* monoclinic Ge5Si3 (space group #8): HSE06@PBE theoretical minimum direct energy gap 1.213 eV
* rock salt barium monotelluride (space group #225): PBE theoretical minimum direct energy gap 2.006 eV
* trigonal CdZnO2 (space group #156): PBE0 theoretical minimum direct energy gap 1.968 eV
* rhombohedral Ga3PO7 (space group #160): HSE06@PBE theoretical minimum direct energy gap 4.839 eV
* Rb2PtC2 (space group P-3m1): HSE06@PBE theoretical minimum direct energy gap 1.999 eV
* InGaN2 (space group R-3m): r²SCAN+rVV10 theoretical minimum direct energy gap 1.183 eV; vs expt.: In0.5Ga0.5N (alloy, wurtzite, P63mc): band gap 1.75 eV (film, 295 K, optical absorption)
* tetragonal In2AlAs3 (space group #119): LDA (VWN) (remark: doubtful: the gap is so narrow that the bands may be crossed or inverted) theoretical minimum direct energy gap 0.083 eV
* orthorhombic BaPbZr2O6 (space group #65): HSE06@PBE theoretical minimum direct energy gap 4.498 eV